DFT results

1. rhombohedral NaScIn$_{2}$Cl$_{6}$ in R3, No. 146: HSE calculated largest spacing between adjacent energy levels near the Fermi level 4.182 eV, calculated occupied-unoccupied gap 4.182 eV
2. tetragonal Y$_{2}$ScAlN$_{4}$ in I$\bar{4}$, No. 82, neutral Sc antisite on the Y site (ScY) (site 1 of 2), calculated in a cell of 40 atoms: HSE calculated largest spacing between adjacent energy levels near the Fermi level 3.310 eV, calculated occupied-unoccupied gap 3.310 eV
3. monoclinic gold(I) iodide in C2/m, No. 12, neutral Au monovacancy (VAu) (site 2 of 2), calculated in a cell of 32 atoms: PBEsol+D3(BJ) calculated largest spacing between adjacent energy levels near the Fermi level 1.068 eV, calculated occupied-unoccupied gap 0.000 eV
4. chalcopyrite silver aluminum sulfide in I$\bar{4}$2d, No. 122, I dopant on a S site (IS), on 1 of 16 sublattice sites: HSE calculated largest spacing between adjacent energy levels near the Fermi level 2.601 eV, calculated occupied-unoccupied gap 0.000 eV; vs experimental value: undoped AgAlS2 (I-42d): band gap = 3.13 eV (single crystal, room-temperature gap)
5. monoclinic Ba$_{2}$CN$_{2}$Br$_{2}$ in C2/m, No. 12, Se dopant on a Br site (SeBr), on 1 of 8 sublattice sites: HISS calculated largest spacing between adjacent energy levels near the Fermi level 3.349 eV, calculated occupied-unoccupied gap 1.938 eV, net magnetic moment of the simulation cell (spin only) 1 Bohr magnetons, highest spin moment of any atom 0.802 Bohr magnetons
6. triclinic Cu$_{2}$InAlSSe$_{3}$ in P1, No. 1, Cl dopant on a S site (ClS), on 1 of 4 sublattice sites: GGA-PBEsol calculated largest spacing between adjacent energy levels near the Fermi level 0.258 eV, calculated occupied-unoccupied gap 0.000 eV
7. tetragonal ordered In₀.₂₅Ga₀.₂₅Al₀.₅P in P4̄m2, #115: r2SCAN+D4 calculated largest spacing between adjacent energy levels near the Fermi level 1.812 eV, calculated occupied-unoccupied gap 1.812 eV
8. Mg2Ga3AlO8 in C2/m, neutral Li interstitial, 28-atom cell: HSE calculated largest spacing between adjacent energy levels near the Fermi level 4.577 eV, calculated occupied-unoccupied gap 0.000 eV
9. Fr2AgSbCl6 in Fm-3m, neutral H interstitial, 30-atom cell: HSE calculated largest spacing between adjacent energy levels near the Fermi level 2.328 eV, calculated occupied-unoccupied gap 2.328 eV, net magnetic moment of the simulation cell (spin only) 1 Bohr magnetons
10. tetragonal Mg$_{2}$CdZnO$_{4}$ in I$\bar{4}$2m, No. 121, Ag dopant on a Cd site (AgCd), on 1 of 8 sublattice sites: HSEsol calculated largest spacing between adjacent energy levels near the Fermi level 1.601 eV, net magnetic moment of the simulation cell (spin only) 1 Bohr magnetons, highest spin moment of any atom 0.346 Bohr magnetons
11. orthorhombic TiGeTe$_{4}$ in Cmc2$_{1}$, No. 36, Se dopant on a Te site (SeTe) (site 4 of 4), on 1 of 24 sublattice sites: HSE06+D3(BJ) calculated largest spacing between adjacent energy levels near the Fermi level 0.605 eV, calculated occupied-unoccupied gap 0.605 eV
12. monoclinic MgCd$_{2}$HgTe$_{4}$ in Pm, No. 6, S dopant on a Te site (STe) (next to 1 Cd, 2 Hg and 1 Mg), on 1 of 16 sublattice sites: HSE calculated largest spacing between adjacent energy levels near the Fermi level 1.173 eV, calculated occupied-unoccupied gap 1.173 eV
13. K2NiF4-type strontium orthotitanate, Ru dopant on a Ti site (RuTi), on 1 of 5 sublattice sites: GGA-PBEsol calculated largest spacing between adjacent energy levels near the Fermi level 1.102 eV, calculated occupied-unoccupied gap 0.070 eV; vs experimental value: undoped Sr2TiO4 (Ruddlesden-Popper n=1 layered perovskite, tetragonal, I4/mmm): band gap = 3.33 eV (powder, UV-Vis diffuse reflectance)
14. tetragonal CdZnSnSe$_{4}$ in I$\bar{4}$, No. 82, neutral O at an interstitial site (O$_{\mathrm{i}}$), calculated in a cell of 35 atoms: HSE calculated largest spacing between adjacent energy levels near the Fermi level 1.853 eV, calculated occupied-unoccupied gap 1.853 eV
15. monoclinic SrAgO$_{2}$ in C2/m, No. 12, Pt dopant on an Ag site (PtAg) (10-fold site), on 1 of 6 sublattice sites: DD-RSH-CAM (remark: doubtful) calculated largest spacing between adjacent energy levels near the Fermi level 1.190 eV
16. monoclinic CsCr$_{5}$S$_{8}$ in C2/m, No. 12: r2SCANh (remark: not the ground state) calculated largest spacing between adjacent energy levels near the Fermi level 1.674 eV, calculated occupied-unoccupied gap 1.674 eV, highest spin moment of any atom 2.973 Bohr magnetons
17. tetragonal ordered Ga$_{0.4}$Al$_{0.6}$N in I$\bar{4}$m2, No. 119, neutral N antisite on the Ga site (NGa), calculated in a cell of 50 atoms: GGA-PBEsol (remark: doubtful) calculated largest spacing between adjacent energy levels near the Fermi level 0.859 eV; vs experimental value: Ga0.4Al0.6N (alloy, P63mc): band gap = 5.0 eV (film, 10 K, band-edge photoluminescence peak)
18. orthorhombic silica in Pnnm, No. 58, Ge dopant on a Si site (GeSi), on 1 of 16 sublattice sites: r2SCAN+D3(BJ)-ATM calculated largest spacing between adjacent energy levels near the Fermi level 6.059 eV, calculated occupied-unoccupied gap 6.059 eV; vs experimental value: undoped SiO2 (phase not stated): band gap = 9.0 eV (indirect)
19. cinnabar (HgS) in P3221, As substituting for Hg, 16.7% As: r2SCAN+rVV10 (remark: doubtful) calculated largest spacing between adjacent energy levels near the Fermi level 0.413 eV; vs experimental value: undoped HgS (red HgS, P3121): band gap = 2.1 eV
20. rhombohedral LaFBrI in R3m, No. 160, S dopant on an I site (SI), on 1 of 7 sublattice sites: PBE0 calculated largest spacing between adjacent energy levels near the Fermi level 2.967 eV, calculated occupied-unoccupied gap 1.894 eV, net magnetic moment of the simulation cell (spin only) 1 Bohr magnetons, highest spin moment of any atom 0.488 Bohr magnetons
21. In2GaP3 in Pmn21, Zn substituting for Ga, 1 in 4: GGA-PBEsol calculated largest spacing between adjacent energy levels near the Fermi level 0.827 eV, calculated occupied-unoccupied gap 0.000 eV
22. rhombohedral CaMgSc$_{4}$O$_{8}$ in R3m, No. 160, Ba dopant on a Ca site (BaCa), on 1 of 4 sublattice sites: GW (G0W0 from r2SCAN) calculated largest spacing between adjacent energy levels near the Fermi level 5.771 eV, calculated occupied-unoccupied gap 5.771 eV
23. triclinic PbCdS$_{2}$ in P1, No. 1, Zn dopant on a Cd site (ZnCd) (site 3 of 3), on 1 of 6 sublattice sites: PBEsol+U calculated largest spacing between adjacent energy levels near the Fermi level 0.838 eV, calculated occupied-unoccupied gap 0.838 eV
24. SrSiO3 in Pm-3m: TPSSh calculated largest spacing between adjacent energy levels near the Fermi level 4.166 eV, calculated occupied-unoccupied gap 4.166 eV
25. trigonal Ga$_{2}$Al$_{4}$P$_{3}$As$_{3}$ in P3m1, No. 156, Si dopant on a Ga site (SiGa) (site 1 of 2), on 1 of 8 sublattice sites: r²SCAN (remark: doubtful) calculated largest spacing between adjacent energy levels near the Fermi level 1.066 eV
26. Ba2GaSnAs in P-1, neutral Ba vacancy (10-fold site), 30-atom cell: HSE calculated largest spacing between adjacent energy levels near the Fermi level 0.286 eV
27. Ga2Al3BAs6 in Cm: HSE calculated largest spacing between adjacent energy levels near the Fermi level 1.330 eV, calculated occupied-unoccupied gap 1.330 eV
28. rhombohedral TiVO$_{3}$ in R32, No. 155, neutral Ti antisite on the vanadium site (Ti$_{\mathrm{V}}$), calculated in a cell of 40 atoms: PBE0 calculated largest spacing between adjacent energy levels near the Fermi level 0.315 eV, calculated occupied-unoccupied gap 0.000 eV, net magnetic moment of the simulation cell (spin only) 1 Bohr magnetons, highest spin moment of any atom 2.321 Bohr magnetons
29. cubic strontium titanate in Pm$\bar{3}$m, No. 221, Bi dopant on a Sr site (BiSr), on 1 of 8 sublattice sites: rSCAN calculated largest spacing between adjacent energy levels near the Fermi level 2.481 eV, calculated occupied-unoccupied gap 0.000 eV; vs experimental value: undoped SrTiO3 (Pm-3m): band gap = 3.1 eV (powder, diffuse reflectance)
30. orthorhombic Cd$_{2}$OS in Cmc2$_{1}$, No. 36, neutral Cd monovacancy (VCd) (4-fold site), calculated in a cell of 32 atoms: r²SCAN calculated largest spacing between adjacent energy levels near the Fermi level 0.780 eV, calculated occupied-unoccupied gap 0.000 eV
31. monoclinic ordered GaP$_{0.5}$As$_{0.5}$ in Cm, No. 8: r2SCAN+D3(BJ) calculated largest spacing between adjacent energy levels near the Fermi level 1.386 eV, calculated occupied-unoccupied gap 1.386 eV; vs experimental value: GaP0.5As0.5 (alloy, F-43m): band gap = 2.05 eV
32. rhombohedral IGZO in R3m, No. 160, Co dopant on a Ga site (CoGa), on 1 of 4 sublattice sites: HSE calculated largest spacing between adjacent energy levels near the Fermi level 2.394 eV, calculated occupied-unoccupied gap 2.394 eV, net magnetic moment of the simulation cell (spin only) 2 Bohr magnetons, highest spin moment of any atom 1.904 Bohr magnetons; vs experimental value: undoped InGaZnO4 (R-3m): band gap = 3.27 eV (powder, optical gap)